DFT results

| Crystal | Symmetry | System | Functional | Result | experiment |
|---|---|---|---|---|---|
| GaTi | R-3m, rhombohedral | - | GGA-PBE | calculated energy gap 0.0 eV | - |
| layered LiMoO₂ | R-3m, rhombohedral | - | GGA-PBEsol | average volume per atom 9 Å3/atom | - |
| WS₂ | Pmn2₁, orthorhombic | - | PBE+D3(BJ) | E_form -0.8 eV/atom | WS2 (P63/mmc): formation enthalpy -259.4 kJ/mol (thermochemical tables) |
| ordered Ge₀.₂₅Si₀.₇₅ | P3m1, trigonal | (11-20) facet, 3.8 Å layer with hydrogen surface passivation | DFT-LDA | ionisation energy 5.7 eV | - |